* SrHgSn2P2 (P-3m1): r2SCAN+rVV10 shear modulus G 22 GPa, Young modulus 55 GPa
* Cu1 S2 Sc1 (P3m1, No. 156): DFT-HSE06 calculated minimum direct band gap 2.67 eV; vs experimental value: smallest direct gap 2.3 eV (optical absorption)
* H2 Mo1 N2 (R3m, No. 160): r2SCAN+rVV10 formation energy per atom -0.57 eV atom⁻¹
* gallium monoxide (GaO) (Pbca, No. 61): DFT-r2SCAN bulk modulus K 82 GPa
* Ag1 Li1 S3 Si1 (Cc, No. 9): r2SCAN+rVV10 shear modulus G 16 GPa, Young modulus 45 GPa
* As2 Co2 Hg1 (I4/mmm, No. 139): DFT-r2SCAN mass per unit volume 7.50 g cm⁻³, E_hull (compound itself excluded from the hull) 165 meV per atom, E_coh per atom 3.13 eV atom⁻¹, DOS(EF) 0.30 per eV per atom
* As1 Nd3 Te3 (I4_132, No. 214): DFT-HSE06 (remark: 4f levels left out) calculated minimum direct band gap 0.46 eV
* BaNbF7 (Pa-3), (110) surface: DFT-r2SCAN surface energy σ 0.36 J/m²
* Sb1 Te1 Ti1 (P4/nmm, No. 129): DFT-r2SCAN shear modulus G 32 GPa, Young modulus 84 GPa
* B4 La1 W1(110) slab (Pbam, No. 55): DFT-r2SCAN surface energy σ 2.11 J/m²
* Cl1 O3 Sb1 Zn1 (R-3, No. 148): r2SCAN+rVV10 shear modulus G 12 GPa, Young modulus 32 GPa
* Ge1 O6 Sn2(001) slab (P2_1/c, No. 14): r2SCAN+rVV10 surface energy σ 1.71 J/m²
* In4 Mg4 Ni4 Rh3 Ru1 (P-43m, No. 215): DFT-r2SCAN formation energy per atom -0.33 eV atom⁻¹
* Cu2 Ge1 Hg1 S2 Se2 (C2, No. 5): DFT-r2SCAN magnetic moment 0.00 Bohr magnetons per atom
* S3 Se1 Si8 Zr12 (P-1, No. 2): DFT (LDA) magnetic moment 0.00 Bohr magnetons per atom
* Ca1 Cu1 O3 S1 Sc1 Sr1 (P4/nmm, No. 129): DFT-r2SCAN magnetic moment 0.00 Bohr magnetons per atom
* RaMgCl4 (I41/a): r2SCAN+rVV10 formation energy per atom -2.55 eV atom⁻¹
* Ge1 Rh2 Zn1 (Fm-3m, No. 225): the RPA on the rivals' mixture (on r2SCAN's orbitals) energy above the mixture of competing phases (RPA) 32 meV per atom
* O4 Sr5 Te1 (Cmmm, No. 65): DD-r2SCANH with spin-orbit coupling difference between the lowest direct and fundamental band gaps (E_dir − Eg) in DD-r2SCANH 0.02 eV
* Cd1 Cs2 O7 Zn5 (Pmn2_1, No. 31): r2SCAN+rVV10 formation energy per atom -1.53 eV atom⁻¹
* tetragonal BaO2 (I4/mmm), (001) surface: DFT-r2SCAN valence band maximum below the vacuum level 4.59 eV
* Sc5 Se4 Te4 (C2/m, No. 12): r2SCAN+rVV10 bulk modulus K 50 GPa
* Hg3 S2 Se4 Zn3 (Fdd2, No. 43): r2SCAN+rVV10 donor level depth EC − ED (hydrogenic model) 4.0 meV, effective Bohr radius of a hydrogenic donor 116.1 Å, effective static dielectric constant seen by a point charge 15.3
* As1 Ca2 (I4/mmm, No. 139): DFT-HSE06 calculated bandgap 0.41 eV